First-principles data

tetragonal ordered PbHf₀.₅Ti₀.₅O₃ (P4/mmm)
functional: DFT-PBEsol
hole mass (harmonic mean over directions): 0.430 m_e
shear modulus (Hill average): 95.07 GPa
Young's modulus (Hill average): 243.5 GPa
elastic constant C11: 310.5 GPa
elastic constant C12: 139.2 GPa

monoclinic Al₂InN₃ (Cm), +3% biaxial strain in (010), no Poisson relaxation
functional: DFT-PBEsol
mean distance to the nearest neighbour: 1.963 Å
shortest distance from N to its first shell of neighbours: 1.878 Å
longest distance from N to its first shell of neighbours: 2.206 Å

cubic dimagnesium plumbide (Mg₂Pb) (Fm3̄m), ε_biax = -0.75% in the (001) plane
functional: PET-OMat-S (machine-learned potential)
lowest optical phonon at the zone centre (negative if imaginary): 163.7 cm⁻¹

orthorhombic ordered KTa₀.₅Nb₀.₅O₃ (Amm2)
functional: DFT-PBEsol
formation energy: -2.5 eV/atom

ZrN (P63/mmc)
functional: DFT-PBE
formation energy: -1.8 eV/atom
expt.: ZrN (Fm-3m): formation enthalpy -368.4 kJ/mol (298 K)

monoclinic GeSi₅ (P2/m)
functional: GFN1-xTB (tight binding)
volume: 22 Å³/atom

monoclinic C₆Nb₂SrTa (Cm), ε_biax = -2.4% in the (010) plane
functional: DFT (r2SCAN)
density of states within about 0.2 eV of the Fermi level: 0.377 states/eV per atom

tetragonal vanadium(III) nitride (VN) (P4/nmm), P = 2 GPa
functional: DFT-PBE
volume: 9 Å³/atom
expt.: VN (Fm-3m) at ambient pressure: volume 8.79 Å³/atom (diffraction)

WC-type niobium(III) nitride (P6̄m2)
functional: DFT (r2SCAN)
volume: 11 Å³/atom
expt.: volume 10.44 Å³/atom (diffraction)

HgMgSe2 (P3m1)
functional: DFT (r2SCAN)
volume: 28 Å³/atom

hexagonal molybdenum mononitride (MoN) (P6₃/mmc), ε_biax = -1% in the (0001) plane
functional: PBE+rVV10L
volume: 10 Å³/atom
expt.: unstrained MoN (P63mc): volume 10.01 Å³/atom (diffraction)

rhombohedral CoRu (R3̄m), sheared by +3.6% between the [112̄0] and [11̄00] axes
functional: WC
remark: not the ground state
density of states within about 0.2 eV of the Fermi level: 1.383 states/eV per atom
mean Fermi velocity: 4.040 10⁵ m/s
spin polarisation near the Fermi level: -5.38 %
largest spin moment on one atom: 0.871 μB